Simulation summary

BEEF-vdW gives Ga3Sc5 (P63/mcm, No. 193) a volume of 21.2 Å³/atom. SCAN gives rock-salt tantalum(IV) carbide a volume of 11.0 Å³/atom. As measured, it has a volume of 11.04 Å³/atom (diffraction). vdW-DF2 gives KO10V4 (Cmcm, No. 63) (remark: without LO-TO splitting) a highest zone-center phonon frequency of 1001 cm-1. vdW-DF2 predicts that YbP (ytterbium(III) phosphide) (Fm-3m, No. 225) has a bulk modulus of 60 GPa. When it is measured, the bulk modulus is 104 GPa (295 K, synchrotron powder X-ray diffraction under pressure). r2SCAN+D4 gives wurtzite GaN (P63mc) a lattice constant a of 3.173 Å and a lattice constant c of 5.166 Å. Experiment gives GaN (P63mc) a = 3.189, c = 5.186 Å (wurtzite, single crystal, 5e+19 carriers per cm³, 298 K, platelets grown at high pressure, high free-electron concentration, X-ray diffraction). vdW-DF2 gives samarium monoaluminate perovskite a formation energy of -3.60 eV/atom. Experiment gives SmAlO3 (Pnma) a formation enthalpy of -1790 kJ/mol (perovskite, 298 K). r2SCANh gives ZnBr2 (zinc(II) bromide) (I41/acd, No. 142) a lattice constant a of 11.801 Å and a lattice constant c of 21.550 Å. As measured, it has a = 11.434, c = 21.8 Å. r2SCAN+D3 gives L21 Co2FeGe a volume of 11.4 Å³/atom. r2SCAN+D3 predicts that KTP-type KTA has a formation energy of -2.37 eV/atom. BLYP predicts that pyrite-type nickel disulphide has a spin moment of Ni of 0.85 μB. As measured, it has an ordered moment of 1.17 μB (for Ni, 4.2 K, neutron powder diffraction). r²SCAN predicts that Th2S3 (dithorium trisulfide) (Pnma, No. 62) has a cohesive energy of 6.38 eV per atom. SCAN gives Mn3S12Sb4Sm2 (C2/m, No. 12) a formation energy of -0.98 eV/atom. G0W0 from HSE06 gives perovskite BaZrS3 (Pnma) (on the r2SCAN+rVV10 structure) a computed band gap of 2.24 eV. Experimentally, BaZrS3 (Pnma) has a band gap of 1.73 eV (perovskite, direct, UV-Vis and photoluminescence). HSEsol predicts that olivine dicobalt silicate has an isotropic shear modulus of 69.3 GPa, an isotropic Young's modulus of 182 GPa, an isotropic Poisson's ratio of 0.310, an elastic constant C11 of 215 GPa, an elastic constant C12 of 108 GPa and an elastic constant C13 of 112 GPa. In the lab, Co2SiO4 (Pnma) shows a shear modulus of 62 GPa (olivine, single crystal, 298 K, isotropic average) and a Poisson's ratio of 0.316 (olivine, single crystal, 298 K, Hill average of single-crystal constants, resonance). LAK gives cubic silicon hexaboride (remark: from a calculation that gave no moduli) an elastic constant C11 of 413 GPa, an elastic constant C12 of 14.8 GPa, an elastic constant C13 of 14.8 GPa, an elastic constant C33 of 413 GPa, an elastic constant C44 of -19.6 GPa and an elastic constant C66 of -19.6 GPa. HSE06+D3 gives K2NiF4-type distrontium titanate a computed least direct gap of 3.79 eV. HSE predicts that MoOCl2 (C2/m) (remark: in its own antiferromagnetic order) has a net magnetic moment of 0.00 μB/atom. r2SCAN+rVV10 predicts that rutile manganous fluoride (remark: with HSE06's ε∞) has a highest phonon at Γ with LO-TO splitting of 516 cm⁻¹. GGA-PBEsol predicts that CuAs2O4 (P42/mbc) has a lattice constant a of 8.690 Å and a lattice constant c of 5.563 Å. As measured, CuAs2O4 (P42/mbc) has a = 8.59, c = 5.57 Å (trippkeite, single crystal, X-ray diffraction). GGA-PBEsol predicts that Cu3LiS4Ti (P-43m, No. 215) has a lattice constant a of 5.420 Å. When it is measured, a = 5.506 Å (single crystal, 293 K, single-crystal X-ray diffraction). RPBE gives B11Li6O22Rb5 (C2, No. 5) a lattice constant a of 12.047 Å, a lattice constant b of 7.251 Å, a lattice constant c of 14.379 Å and a cell angle β of 108.37 degrees. MS2 gives YNiC2 (Amm2) a volume of 12.0 Å³/atom. HSEsol predicts that TbN (terbium(III) nitride) (Fm-3m, No. 225) (remark: 4f levels left out) has a computed band gap of 0.66 eV. PET-OMat (a learned potential that was trained on PBE), at its own relaxed structure and not DFT's predicts that rutile-type magnesium dihydride has a volume of 10.2 Å³/atom. When it is measured, the volume is 10.27 Å³/atom (diffraction). r²SCAN predicts that Mn2SiO4 (dimanganese silicate) (Pnma, No. 62) has a cohesive energy of 5.61 eV per atom. SCAN gives buetschliite (C2CaK2O6) a volume of 13.5 Å³/atom. In experiments on it, the volume is 13.76 Å³/atom (diffraction). r2SCAN+rVV10 gives LaCuOTe (lanthanum copper oxytelluride) (P4/nmm, No. 129) a lattice constant a of 4.164 Å and a lattice constant c of 9.277 Å. When it is measured, a = 4.178 Å (single crystal, 153 K, single-crystal X-ray diffraction). DFT-LDA gives MnP-type rhodium monogermanide a lattice constant a of 5.607 Å, a lattice constant b of 3.261 Å and a lattice constant c of 6.360 Å. Experimentally, RhGe (Pnma) has a = 5.704, b = 3.215, c = 6.504 Å (orthorhombic MnP-type, Pnma setting, single crystal X-ray diffraction, on the paper's own axes). HSE predicts that CsB3O5 (caesium triborate) (P212121, No. 19) has a computed band gap of 7.02 eV. Experiment gives CsB3O5 (P212121) an optical gap of 7.42 eV (absorption edge). PBE+D3 gives AgTi2 (I4/mmm, No. 139) a volume of 16.5 Å³/atom. GGA-PBE gives ferroelectric lithium metaniobate an electronic permittivity of 5.24. In experiments on it, the electronic permittivity is 4.5 (single crystal, at 1060 nm, square of refractive index at 1.06 um). r2SCAN0 predicts that 2H-molybdenum(IV) selenide (P63/mmc, No. 194) has an elastic constant C33 of 18.3 GPa, an elastic constant C44 of 7.8 GPa and an elastic constant C66 of 72.5 GPa. In the lab, MoSe2 (P63/mmc) shows a C33 of 54.9 GPa (femtosecond pump-probe), a C44 of 17.75 GPa (Raman spectroscopy) and a C66 of 71 GPa (single crystal, micro-Brillouin light scattering).